Q: What does WC give for L12 ScAl₃ (No. 221) (+2.4% (111) biaxial strain)?
A: The density of states N(E) averaged over approximately EF ± 0.2 eV is 0.348 states/eV per atom and the mean magnitude of the group velocity on the Fermi surface is 6.676 10⁵ m/s.

Q: What does SCAN give for SbBN₂ (No. 115) (using the AlBN₂ cell parameters)?
A: The density of states N(E) averaged over approximately EF ± 0.2 eV is 0.329 states/eV per atom and the mean magnitude of the group velocity on the Fermi surface is 4.245 10⁵ m/s.

Q: What does vdW-DF2 give for Heusler ScPd₂Al (No. 225)?
A: The density of states N(E) averaged over approximately EF ± 0.2 eV is 0.550 states/eV per atom and the mean magnitude of the group velocity on the Fermi surface is 5.994 10⁵ m/s.

Q: What does GGA-PBEsol give for Ga₂CS (No. 194) (using the Ti₂CS cell parameters)?
A: The density of states N(E) averaged over approximately EF ± 0.2 eV is 0.213 states/eV per atom.

Q: What does GGA-PBEsol give for D022 HfAl₃?
A: The density of states N(E) averaged over approximately EF ± 0.2 eV is 0.318 states/eV per atom, the mean magnitude of the group velocity on the Fermi surface is 6.434 10⁵ m/s, the Drude plasma energy ħω_p averaged over directions is 4.817 eV, the ωp (basal plane) is 4.920 eV, the unscreened plasma frequency along c is 4.604 eV and the orientation-averaged ρλ product is 15.20 10⁻¹⁶ Ω m².

Q: What does WC give for Li (Im-3m)?
A: The density of states N(E) averaged over approximately EF ± 0.2 eV is 0.473 states/eV per atom, the mean magnitude of the group velocity on the Fermi surface is 8.474 10⁵ m/s, the Drude plasma energy ħω_p averaged over directions is 6.760 eV and the orientation-averaged ρλ product is 9.389 10⁻¹⁶ Ω m².
As measured, it has a plasma energy of 6.4 eV (Drude fit to optical data).

Q: What does GGA-PBEsol give for RuCu (No. 187)?
A: The density of states N(E) averaged over approximately EF ± 0.2 eV is 1.228 states/eV per atom, the mean magnitude of the group velocity on the Fermi surface is 3.709 10⁵ m/s, the Drude plasma energy ħω_p averaged over directions is 7.285 eV, the ωp (basal plane) is 7.866 eV, the unscreened plasma frequency along c is 5.955 eV and the orientation-averaged ρλ product is 4.596 10⁻¹⁶ Ω m².

Q: What does optB86b-vdW give for fluorite-type PtAl₂ (No. 225)?
A: The density of states N(E) averaged over approximately EF ± 0.2 eV is 0.395 states/eV per atom and the mean magnitude of the group velocity on the Fermi surface is 9.877 10⁵ m/s.

Q: What does GGA-PBE give for Sr₂N (No. 166)?
A: The density of states N(E) averaged over approximately EF ± 0.2 eV is 0.332 states/eV per atom, the mean magnitude of the group velocity on the Fermi surface is 4.561 10⁵ m/s, the GH is 10.55 GPa, the polycrystalline Young's modulus (Hill) is 27.86 GPa, the C11 is 71.24 GPa and the C12 is 22.17 GPa.

Q: What does GGA-PBEsol give for A15 Mo3Ge (Pm-3n) (on the lattice of Mo3Si) (remark: doubtful)?
A: The density of states N(E) averaged over approximately EF ± 0.2 eV is 0.417 states/eV per atom.

Task: estimate the GGA-PBEsol result for anti-NiAs-type NbN (-1.2% (0001) biaxial strain).
Answer: density of states N(E) averaged over approximately EF ± 0.2 eV 0.188 states/eV per atom, mean magnitude of the group velocity on the Fermi surface 4.669 10⁵ m/s, Drude plasma energy ħω_p averaged over directions 3.348 eV, ωp (basal plane) 3.142 eV, unscreened plasma frequency along c 3.727 eV and orientation-averaged ρλ product 21.98 10⁻¹⁶ Ω m²
In the lab, NbN (Fm-3m) shows a plasma energy of 10.6 eV (film, ellipsometry).

Q: What does GGA-PBEsol give for rock-salt ScAs (No. 225)?
A: The density of states N(E) averaged over approximately EF ± 0.2 eV is 0.139 states/eV per atom, the GH is 57.94 GPa, the polycrystalline Young's modulus (Hill) is 143.9 GPa, the C11 is 214.7 GPa, the C12 is 32.13 GPa and the C44 is 42.38 GPa.